[LDA] monoclinic Ga2Si2O7(010) (space group P21/c), 14.1 Å thick: calculated energy band gap = 2.62 eV
[HSE03] rhombohedral holmium oxyfluoride (space group R-3m): calculated energy band gap = 6.01 eV
[r²SCAN] Ta5W4 (space group I4/mmm): calculated energy band gap = 0.00 eV
[PBEsol+DMFT] Heusler InCu2Mn(110), 8.6 Å thick: calculated energy band gap = 0.00 eV
[HSEsol] monoclinic ordered Hf0.5Ti0.5Ge2(110) (space group C2/m), 5.9 Å thick: calculated energy band gap = 0.00 eV
[HSE] tetragonal Mg8CaSrGe6 (space group I4/mmm): calculated energy band gap = 0.00 eV
[HSE] tetragonal Ga2MoTi2 (space group P4/mbm): calculated energy band gap = 0.00 eV
[r2SCAN+D3(BJ)-ATM] tetragonal BaGeAs2(110) (space group I-42d), 13.2 Å thick: calculated energy band gap = 0.85 eV
[HSE] cubic perovskite strontium ferrate(IV): calculated energy band gap = 0.00 eV; vs experiment: SrFeO3 (Pm-3m): band gap = 0.0 eV (film, ellipsometry)
[LDA] TiNi3Zn2 (space group P-3m1), (10-10) surface, 10.6 Å film: calculated energy band gap = 0.00 eV
[HSE12s] SmAu2Si2 (space group I4/mmm), (100) surface, 4.3 Å film: calculated energy band gap = 0.00 eV
[WC] tetragonal TaNa2CsS4 (space group I-42m): calculated energy band gap = 2.54 eV
[HSE] monoclinic La4N2O3 (space group C2/m): calculated energy band gap = 2.69 eV
[revTPSS] monoclinic SbSe2 (space group C2/m), two-dimensional crystal, 2 monolayers: calculated energy band gap = 1.03 eV
[HSE] orthorhombic PtZr2Si2(100) (space group Immm), 7.6 Å thick: calculated energy band gap = 0.00 eV
[r2SCANh] monoclinic AgLaSrTe3 (space group P21/m): calculated energy band gap = 1.64 eV